DFT results

DFT-r2SCAN gives YCu₂Al (space group Fm-3m) a bulk elastic modulus of 102 GPa.

DFT-r2SCAN gives Ca8Mn3N8 (space group C2/m) a bulk elastic modulus of 79 GPa.

r²SCAN+rVV10 gives SrIr2In2 (space group I4/mmm) a bulk elastic modulus of 112 GPa.

DFT-r2SCAN gives ScAl2B6 (space group P6/mmm) a bulk elastic modulus of 199 GPa.

r²SCAN+rVV10 predicts that MgHg₃Se₄ (space group I-42m) has a bulk elastic modulus of 52 GPa.

DFT-r2SCAN predicts that SrSmAlO₄ (space group I4mm) has a bulk elastic modulus of 169 GPa.

r²SCAN+rVV10 gives Pd2AsSe (space group P-6m2) a bulk elastic modulus of 132 GPa.

DFT-r2SCAN gives SrMgAl (space group Imma) a bulk elastic modulus of 37 GPa.

r²SCAN+rVV10 predicts that Sc₃Se₃S (space group Pm-3m) has a bulk elastic modulus of 87 GPa.

r²SCAN+rVV10 predicts that NiPd₂Te₂ (space group Ibam) has a bulk elastic modulus of 107 GPa.

DFT-r2SCAN gives Sr2SnO4 (space group P42/ncm) a bulk elastic modulus of 123 GPa. In the lab, Sr2SnO4 (I4/mmm) shows a bulk modulus of 122 GPa (powder, synchrotron XRD in a diamond anvil cell).

r²SCAN+U gives SrCoRuO₅ (space group P2₁/c) a bulk elastic modulus of 101 GPa.

DFT-r2SCAN gives AcBN₂ (space group P-1) a bulk elastic modulus of 118 GPa.

r²SCAN+rVV10 predicts that MgHgCd₂Se₄ (space group I-42m) has a bulk elastic modulus of 53 GPa.

DFT-r2SCAN gives Mn3Si (space group Fm-3m) a bulk elastic modulus of 194 GPa.

DFT-r2SCAN predicts that MgAuF₅ (space group P-1) has a bulk elastic modulus of 38 GPa.

r²SCAN+U predicts that Rb₂Tl₂V₂O₇ (space group P-3m1) has a bulk elastic modulus of 33 GPa.

DFT-r2SCAN predicts that Li3RhH4 (space group Cmcm) has a bulk elastic modulus of 42 GPa.

DFT-r2SCAN predicts that Ba3CuZn3 (space group C2/m) has a bulk elastic modulus of 22 GPa.

DFT-r2SCAN predicts that TbFe₄Al₈ (space group I4/mmm) has a bulk elastic modulus of 119 GPa.

DFT-PBEsol gives La2YSb2 (space group P4/mbm) a bulk elastic modulus of 62 GPa.

r²SCAN+rVV10 gives Mg4MnTe5 (space group I-4) a bulk elastic modulus of 39 GPa.

r²SCAN+rVV10 predicts that Pd₃Ag₅ (space group Cmmm) has a bulk elastic modulus of 140 GPa.

r²SCAN+U gives LiTiVO4 (space group P43) a bulk elastic modulus of 130 GPa.

DFT-r2SCAN predicts that Sr₄V₄O₁₁ (space group Cmmm) has a bulk elastic modulus of 154 GPa.

r²SCAN+rVV10 gives LaSnO (space group P4/nmm) a bulk elastic modulus of 70 GPa.

DFT-r2SCAN gives V₄FeGa (space group C2/m) a bulk elastic modulus of 162 GPa.

DFT-r2SCAN gives Na₃Cd₂Cl₇ (space group Cmc2₁) a bulk elastic modulus of 29 GPa.

DFT-r2SCAN gives CaAg₄Al₈ (space group I4/mmm) a bulk elastic modulus of 90 GPa.

DFT-r2SCAN gives Zr₄C₃N (space group R-3m) a bulk elastic modulus of 237 GPa.

DFT-r2SCAN predicts that LuFe4B (space group P6/mmm) has a bulk elastic modulus of 161 GPa.

r²SCAN+U gives Ni₆(P₃O₁₀)(P₂O₇)₂ (space group P2₁/m) a bulk elastic modulus of 101 GPa.